Calculated properties

Q: What does PBE+D3(BJ) give for Al₂MgS₂Se₂ (R3̄m) (-1.6% biaxial strain in the (0001) plane)?
A: The directionally averaged hole effective mass (harmonic mean) is 0.917 m_0, the strain energy per atom is 4.656 meV atom⁻¹ and the average in-plane normal stress (+ tensile, − compressive) is -2.119 GPa.

Task: estimate the HSE06@PBE result for PdPtF₈ (C2) (+1% uniaxial strain along [100]).
Answer: calculated lowest direct band-gap energy E_dir 2.429 eV

Task: estimate the DFT-r2SCAN result for a two-dimensional crystal of Mo₂S₃Se.
Answer: formation enthalpy -0.92 eV per atom

Q: What does DFT-r2SCAN give for CoAg (Cmmm)?
A: The net spin moment is 0.98 μB per atom.

Measurements on unstrained Cu2O (cuprite, Pn-3m) find a band gap of 2.17 eV (single crystal, 1.2 K, optical absorption).
Task: estimate the PBE+D3(BJ) result for cuprite red copper oxide (+1.5% shear strain between [001] and [110]).
Answer: calculated band gap Eg 0.48 eV

Q: What does CHGNet 0.3.0 (machine-learned potential) give for GeSi₃C₃Sn (Pm) (at 7.5 GPa)?
A: The cell volume per atom is 13.4 Å³/atom.

Measurements on PbTe (Fm-3m) find a longitudinal speed of sound of 2910 m/s (300 K, ultrasonic pulse-echo), a transverse speed of sound of 1600 m/s (NaCl type) and a Debye temperature of 130 K (calorimetric, average over 20-260 K).
Q: What does revPBE give for rock-salt lead monotelluride (Fm3̄m)?
A: The longitudinal sound speed in the polycrystalline material is 2.928 km/s, the vt (polycrystal) is 1.723 km/s and the Debye temperature (elastic) is 171.9 K.

Q: What does DFT-r2SCAN give for NiPd₂PtSi₄ (Pm) (+1.5% biaxial strain in the (001) plane)?
A: The density of states N(E) averaged over approximately EF ± 0.2 eV is 0.258 states/eV per atom.

Q: What does MACE-MPA-0 (machine-learned potential) give for Ti₃HfN₄ (P6̄m2)?
A: The formation enthalpy is -1.72 eV per atom.

Task: estimate the DFT-r2SCAN result for SnHf₃O₈ (C2/m) (on the lattice of Ge3SnO8).
Answer: mean NN distance 1.969 Å and mean distance between the hafnium site and the 6 closest atoms 1.980 Å

Task: estimate the rev-vdW-DF2 result for SnMgO₂ (P2₁/m) (on the lattice of CdSnO2).
Answer: mean NN distance 2.065 Å and mean distance between the magnesium site and the 4 closest atoms 2.035 Å

Task: estimate the HSEsol result for Mg2CdSn5O8 (Pm) (at 4 GPa).
Answer: calculated band gap Eg 0.33 eV

Q: What does PET-OMAD-S (machine-learned potential) give for ZrTiBa₂O₆ (P4/mmm) (-1% uniaxial strain along [100])?
A: The strain energy per atom is 1.068 meV atom⁻¹ and the axial stress under uniaxial loading (tensile positive) is -2.545 GPa.

Task: estimate the r²SCAN+D3(BJ) result for AlB₇N₈ (Pmm2).
Answer: cell volume per atom 9.6 Å³/atom

Task: estimate the BLYP result for Ni₃Co₂Si₁₀ (I4/mmm).
Answer: density of states N(E) averaged over approximately EF ± 0.4 eV 0.230 states/eV per atom

Q: What does DFT-PBEsol give for YFe2 (P63/mmc) (+2.25% biaxial strain in the (0001) plane)?
A: The ε⊥ (normal to the (0001) plane) is -1.717 %.

Q: What does DFT-r2SCAN give for Ni₂SeTe (P4̄m2) (remark: doubtful: it includes the strain energy of another functional's geometry)?
A: The formation enthalpy is -0.15 eV per atom.

Task: estimate the DFT-r2SCAN result for TiNbCuAl5 (P4/mmm) (-1% biaxial strain in the (001) plane).
Answer: lattice parameter along the a axis 3.760 Å, unit-cell edge length c 8.612 Å, mass density 4.627 g/cm^3, mean NN distance 2.659 Å, distance from niobium to the closest atom in its first coordination shell 2.659 Å and first-shell Nb bond distance (max.) 2.900 Å

Task: estimate the RPBE result for SnMg₂GeO₆ (R3) (remark: doubtful: it includes the strain energy of another functional's geometry).
Answer: formation enthalpy -1.85 eV per atom

Task: estimate the DFT-PBE result for TaTiTe₄ (P3̄m1).
Answer: calculated band gap Eg 0.00 eV

Q: What does GW (G0W0 from PBE) give for cubic rubidium germanium triiodide?
A: The calculated band gap Eg is 0.75 eV.

Q: What does SevenNet-l3i5 (machine-learned potential) give for CoVSi₄ (R3̄m)?
A: The lowest Γ-point phonon frequency excluding acoustic modes (imaginary reported as negative) is 190.7 cm⁻¹.

In experiments on GeS (Pnma) at ambient pressure, the volume is 20.54 Å³/atom (diffraction).
Task: estimate the DFT-PBEsol result for rock-salt GeS (Fm-3m) (at 15 GPa).
Answer: cell volume per atom 16.3 Å³/atom

Q: What does DFT-PBE give for a sheet of CdBr2 (-0.75% biaxial strain in its plane) (remark: without LO-TO splitting)?
A: The highest-frequency Γ mode without LO–TO splitting is 173 cm⁻¹.

Task: estimate the RPBE result for a two-dimensional crystal of SnHfSe₂Te₂ (+3% biaxial strain in its plane).
Answer: density of states N(E) averaged over approximately EF ± 0.2 eV 0.262 states/eV per atom

Q: What does PW91 give for PtRhCs₄F₁₂ (P3̄m1)?
A: The net spin moment is 0.06 μB per atom.

Task: estimate the DFT-PBE result for hexagonal tungsten silicide (P6₂22) (-3.6% biaxial strain in the (0001) plane, other dimensions held).
Answer: mean NN distance 2.533 Å, distance from tungsten to the closest atom in its first coordination shell 2.556 Å and first-shell W bond distance (max.) 2.589 Å

Task: estimate the DFT-PBEsol result for Fe7Co4Ni3 (P4/mmm) (-2.25% uniaxial strain along [001], other dimensions held) (remark: doubtful).
Answer: strain energy per atom 4.306 meV atom⁻¹

Task: estimate the DFT-PBE result for WTaSe₂Te₂ (P3m1) (+1.5% biaxial strain in the (0001) plane) (remark: doubtful).
Answer: density of states N(E) averaged over approximately EF ± 0.4 eV 0.439 states/eV per atom

Task: estimate the DFT-PBE result for InGaAlP3 (Imm2) (-2% biaxial strain in the (001) plane).
Answer: lattice parameter along the a axis 3.910 Å, cell parameter along the b axis 3.916 Å, unit-cell edge length c 17.32 Å, mass density 3.812 g/cm^3, mean NN distance 2.404 Å and distance from aluminum to the closest atom in its first coordination shell 2.374 Å

Q: What does rSCAN give for AlGaNAs (R3m) (remark: doubtful)?
A: The mean magnitude of the group velocity on the Fermi surface is 6.143 10⁵ m/s.

Task: estimate the rVV10 result for SnGeO₂ (Pmn2₁).
Answer: lowest Γ-point phonon frequency excluding acoustic modes (imaginary reported as negative) 30.79 cm⁻¹